Q: What does GGA-PBEsol give for InSn3 (I4/mmm, No. 139)?
A: The E_form is 0.0 eV per atom.

Task: estimate the PET-MAD-S 1.6 (machine-learned potential) result for a nanosheet of HfNPPb (R3m, No. 160) (1L nanosheet) (remark: doubtful: it includes the strain energy of another functional's geometry).
Answer: E_form -0.7 eV per atom

Task: estimate the LDA result for bismuth tantalate (BiTaO4) (Pmn2_1, No. 31) (remark: doubtful: it includes the strain energy of another functional's geometry).
Answer: E_form -2.5 eV per atom

Task: estimate the MACE-MPA-0 (machine-learned potential) result for B2NbO8Ta (I-4m2, No. 119).
Answer: E_form -2.8 eV per atom

Q: What does PBE+D3(BJ) give for a nanosheet of HfS2Se2Sn (Cm, No. 8) (1L nanosheet)?
A: The E_form is -0.8 eV per atom.

Task: estimate the r²SCAN result for Pb2STe (R-3m, No. 166).
Answer: E_form -0.6 eV per atom

Task: estimate the MACE-MPA-0 (machine-learned potential) result for spinel magnesium scandium sulfide.
Answer: E_form -1.8 eV per atom

Q: What does r²SCAN give for In8P3As2Sb3 (Pm)?
A: The E_form is -0.3 eV per atom.

Q: What does GGA-PBE give for TiNb2CN2 (P-3m1)?
A: The E_form is -1.1 eV per atom.

Q: What does PBE+D3(BJ) give for MoReS4 (Cm, No. 8)?
A: The E_form is -0.7 eV per atom.

Q: What does r²SCAN give for Co8Nb3 (C2/m, No. 12) (remark: doubtful: it includes the strain energy of another functional's geometry)?
A: The E_form is 0.0 eV per atom.

Task: estimate the LDA result for IrO8Ru3 (Pmmm, No. 47) (remark: doubtful: it includes the strain energy of another functional's geometry).
Answer: E_form -1.3 eV per atom

Q: What does PET-MAD-S 1.6 (machine-learned potential) give for C3Hf2Ti (P-3m1, No. 164)?
A: The E_form is -1.1 eV per atom.

Measurements on PbSe (Fm-3m) find a formation enthalpy of -102.9 kJ/mol, or -0.5332 eV/atom (298 K).
Task: estimate the PET-OMat-S (machine-learned potential) result for rock-salt PbSe (Fm-3m).
Answer: E_form -0.6 eV per atom

Measurements on BiBr3 (P21/c) find a formation enthalpy of -276 kJ/mol (at 298 K).
Q: What does LDA give for bismuth tribromide (BiBr3) (C2/m, No. 12)?
A: The E_form is -1.1 eV per atom.

Task: estimate the GGA-PBEsol result for SiSn (Pm, No. 6).
Answer: E_form 0.2 eV per atom

Q: What does MACE-MPA-0 (machine-learned potential) give for Ge2HfO8Si (Pm, No. 6)?
A: The E_form is -2.4 eV per atom.

Q: What does vdW-DF2 give for LuO8Ta2Y (P2, No. 3) (remark: doubtful: it includes the strain energy of another functional's geometry)?
A: The E_form is -3.6 eV per atom.

Q: What does GGA-PBEsol give for TiIrSi2 (P21/m)?
A: The E_form is -0.7 eV per atom.

Q: What does SevenNet-0 (machine-learned potential) give for IrPtO4 (P-421m)?
A: The E_form is -0.6 eV per atom.

Q: What does PET-MAD-S 1.6 (machine-learned potential) give for GaNaSe2 (I4/mcm, No. 140)?
A: The E_form is -1.0 eV per atom.

Q: What does GGA-PBE give for GeHfSiTi (Pm, No. 6) (remark: doubtful: it includes the strain energy of another functional's geometry)?
A: The E_form is -0.7 eV per atom.

Q: What does r²SCAN give for BiO6Sc2Ti (R3, No. 146) (remark: doubtful: it includes the strain energy of another functional's geometry)?
A: The E_form is -3.0 eV per atom.

Q: What does PET-OMat-S (machine-learned potential) give for CdSe5Zn4 (I-4m2, No. 119)?
A: The E_form is -0.7 eV per atom.